Simulation summary

Calculations on ZrPtAs2Br2 (Pm, No. 6) (lattice fixed to that of ZrPtP2Br2) with rVV10 (remark: doubtful) yield a density of states within about 0.2 eV of the Fermi level of 0.348 states/eV per atom.

Calculations on the Fe-Co-Mn-Ni compound FeCoMnNi (Pmmm, No. 47) with MACE-MPA-0 (machine-learned potential) yield a shear modulus (Hill average) of 85.63 GPa, a Young's modulus (Hill average) of 215.8 GPa, a Poisson's ratio (Hill average) of 0.260, a longitudinal speed of sound in a polycrystal of 5.665 km/s, a transverse speed of sound in a polycrystal of 3.226 km/s and an elastic Debye temperature of 472.6 K. In the lab, FeCoMnNi (Fm-3m) shows a shear modulus of 77 GPa (polycrystal) and a Poisson's ratio of 0.22 (polycrystal).

With PBE, we obtain for indium(II) telluride-II a bulk modulus of 41 GPa. In experiments on InTe (Fm-3m), the bulk modulus is 69.7 GPa (6-coordinate).

With CHGNet 0.3.0 (machine-learned potential), we obtain for chalcopyrite CuGaSe2 (I-42d) (+1% uniaxial strain along [110]) a volume of 22.6 Å³ per atom. In experiments on unstrained CuGaSe2 (I-42d), the volume is 21.76 Å³/atom (293 K, diffraction).

Calculations on ordered Mg0.5Zn0.5O (Pmn2_1, No. 31) (under uniaxial strain of -1% in the [010] direction) with HSE06@PBE yield a computed band gap of 3.55 eV. When Mg0.5Zn0.5O (alloy, P63mc) is measured, the band gap is 4.5 eV (film).

With vdW-DF-cx, we obtain for ordered K0.5Na0.5AlTe2 (I422, No. 97) a computed smallest direct gap of 1.528 eV.

With PBEsol, we obtain for Hf2Zr2N3 (R3m) a volume of 13.2 Å³ per atom.

Calculations on ordered In0.5Ga0.5As0.5Sb0.5 (R3m, No. 160) ((0001) biaxial strain, ε = +1.2%) with PBE+D3(BJ) yield a density of states within about 0.2 eV of the Fermi level of 0.107 states/eV per atom, an energy relative to the unstrained cell of 2.356 meV/atom and a mean in-plane stress, positive in tension of 1.094 GPa.

Calculations on Cs4WSeO6 (P3, No. 143) with PBE yield a computed band gap of 2.50 eV.

With r²SCAN, we obtain for YInAlN3 (Imm2) a volume of 12.0 Å³ per atom.

With PET-OMAD-S (machine-learned potential), we obtain for Sn3PtS7Se (R3m, No. 160) (remark: without LO-TO splitting) a top optical phonon of 324 cm⁻¹.

With MACE-MPA-0 (machine-learned potential), we obtain for indium scandium nitride (InSc2N3) (P-3m1, No. 164) a shear modulus (Hill average) of 107.9 GPa, a Young's modulus (Hill average) of 268.6 GPa, an elastic constant C11 of 375.3 GPa, an elastic constant C12 of 116.7 GPa, an elastic constant C13 of 83.00 GPa and an elastic constant C33 of 282.6 GPa.